Simulation summary

A (110)-oriented surface of tetragonal SrC2 (space group I4/mmm) (8.7 Å thick) was studied in HSE06@PBE, where its calculated Eg equals 3.0 eV.
A (001)-oriented slab of FeMoSi2 (thickness: approx. 9 Å, indexing: ordered cell, substitution: Cr for outermost Mo) was studied in DFT (PBEsol), where its calculated Eg equals 0.0 eV.
Within r²SCAN+rVV10, a two-dimensional (2D) nanosheet of PbO-type FeTe (3 layers thick) is found to have a calculated Eg of 0.0 eV.
A sheet of PbBr2 (space group P63mc) (2 layers) was studied in r²SCAN+rVV10, where its calculated Eg equals 3.1 eV. In experiments on bulk PbBr2 (Pnma), the band gap is 4.1 eV (8 K, two-photon excitation spectroscopy).
BiSbScFeO6 (space group R3) was studied in HSE06 hybrid DFT, where its calculated Eg equals 3.0 eV.
CaZn2As2 (space group P-3m1) was studied in r²SCAN+rVV10, where its calculated Eg equals 0.8 eV.
A (010)-oriented surface of β-TaNO (space group P21/c) (10.1 Å thick) was studied in DFT (PBE), where its calculated Eg equals 0.7 eV. In experiments on bulk TaNO (P21/c), the band gap is 2.5 eV (approximate value).
The (110) surface of MnP-type NiSi (space group Pnma) (8.4 Å film) was studied in vdW-DF2, where its calculated Eg equals 0.0 eV. As measured, bulk NiSi (Pnma) has a band gap of 0 eV (a metal, no gap).
Within DFT (PBE), a (11-20)-oriented surface of Mg2PCl (space group P-6m2) (6.7 Å thick) is found to have a calculated Eg of 1.6 eV.
ordered Ba0.5Sr0.5HfO3 (space group Fm-3m) was studied in B3LYP, where its calculated Eg equals 5.6 eV.
Within r²SCAN+rVV10, a two-dimensional (2D) nanosheet of SnHfO3 (space group R-3) (2 layers thick) is found to have a calculated Eg of 2.8 eV.
AlTaO4 (space group I41md) was studied in HSE06@PBE, where its calculated Eg equals 4.6 eV.